First-principles data

According to PBEsol, CsTlCu2Br3Cl [P1] has a volume of 33 Å³/atom.
At the CAM-B3LYP level, Tl2MnSnSe4 [I-42m] shows a volume of 30 Å³/atom.
According to PBEsol, Al2PSb [#115] (-1% biaxial strain parallel to (110)) has a volume of 24 Å³/atom.
At the LDA level, TaGeSe2 [#187] shows a volume of 21 Å³/atom.
According to r²SCAN, zinc germanium nitride [#122] (-1% biaxial strain parallel to (001)) has a volume of 11 Å³/atom. Measurements on unstrained ZnGeN2 (Pna21) find a volume of 11.40 Å³/atom (diffraction).
At the rev-vdW-DF2 level, CsSrIrH6 [#216] shows a volume of 15 Å³/atom.
At the r²SCAN+SOC level, ε-Ag3Sn ([010] axis strained uniaxially by -0.75%) shows a volume of 19 Å³/atom. As measured, unstrained Ag3Sn (Pmmn) has a volume of 18.49 Å³/atom (diffraction).
At the HSE12s level, Ca3AuN [Pm-3m] shows a volume of 23 Å³/atom. In the lab, it shows a volume of 22.42 Å³/atom (diffraction).